Formula, Symmetry, Case, measured, Functional, Remark, Result
PtTe6, R-3, -, -, r2SCAN+rVV10, -, shear modulus of elasticity 21 GPa; modulus of elasticity in tension 56 GPa
rhombohedral B6 Ba2 Ni9, R-3m, -, -, r²SCAN, -, crystallographic density D_x 6.96 g/cc; decomposition energy ΔE_d (compound minus competing phases) 115 meV/atom; cohesive energy per atom 5.10 eV per atom; DOS at the Fermi level 0.38 per eV per atom
Ir4ZnAl3, Pmmm, -, -, r²SCAN, -, computed electronic band gap 0.00 eV
cubic Ir2 Sr1, Fd-3m, -, bulk modulus = 148.7 GPa (cubic Laves phase C15 (MgCu2 type)), r²SCAN, -, K_0 160 GPa
monoclinic F6 O2 Ru1 V1, C2, -, -, r2SCAN+rVV10, -, crystallographic density D_x 4.30 g/cc; decomposition energy ΔE_d (compound minus competing phases) 68 meV/atom; cohesive energy per atom 4.48 eV per atom
cubic Mn7 O8, Fm-3m, -, -, r2SCAN+U, -, crystallographic density D_x 5.01 g/cc; decomposition energy ΔE_d (compound minus competing phases) 41 meV/atom
monoclinic Hf1 Mo7, C2/m, (111) face, -, r²SCAN, -, surface energy σ 3.12 J/m2
cubic Al1 Y3, Pm-3m, -, -, r²SCAN, -, volume per atom 27.6 A^3/atom
monoclinic Ag2CO3 (silver carbonate), P2_1/m, -, "band gap = 2.36 eV (monoclinic, powder, UV-vis diffuse reflectance)", HSE, -, computed minimum vertical gap between the valence and conduction bands 2.65 eV; computed SOC-corrected band gap 1.87 eV
orthorhombic Al1 O5 Sc1 Sr2, Ima2, "ion: Cu, by: interstitial, directions: 1", -, "a search for hops corrected in HSE06 (with a learned potential, which alone relaxed some or all structures)", -, lowest barrier to long-range interstitial Cu migration with the HSE06 hybrid functional 1.10 eV
rhombohedral Na1 Ni1 O4 V1, R-3, -, -, r2SCAN+U, -, K_0 78 GPa
triclinic Ca17 Cu1 Mo5 O36 Re1, P1, -, -, r²SCAN, -, crystallographic density D_x 4.00 g/cc; decomposition energy ΔE_d (compound minus competing phases) 20 meV/atom; cohesive energy per atom 5.76 eV per atom
Cs2Ba17Ti2O20, P4mm, -, -, r2SCAN+rVV10, -, volume per atom 25.0 A^3/atom
H-type lanthanum disilicate, -, (100) face, -, r²SCAN, -, surface energy σ 0.76 J/m2
monoclinic Ge1 Li6 Se8 Si2 Te2 Zn1, C2, -, -, r2SCAN+rVV10, -, computed electronic band gap 2.19 eV
tetragonal Co1 Pb1 Ta1 W1, I4/mmm, -, -, r²SCAN, the magnetic order is undecided, net magnetization 0.00 μB/atom